First-principles data

When Sb (R-3m) at ambient pressure is measured, the volume is 29.96 Å³/atom (4 K, diffraction). At the r2SCAN meta-GGA level, bcc Sb (under an applied pressure of 1 GPa) shows an average volume per atom of 26.5 Å³ per atom.
At the r2SCAN meta-GGA level, CsAlSe₃ in Cc shows a calculated band-gap energy of 2.09 eV.
According to r2SCAN meta-GGA, CdAlNO in Pmc21 has a directional harmonic mean hole mass ⟨1/mh*⟩⁻¹ of 1.069 mₑ.
According to HSE12, NaSrSb in P63/mmc has an average volume per atom of 31.7 Å³ per atom.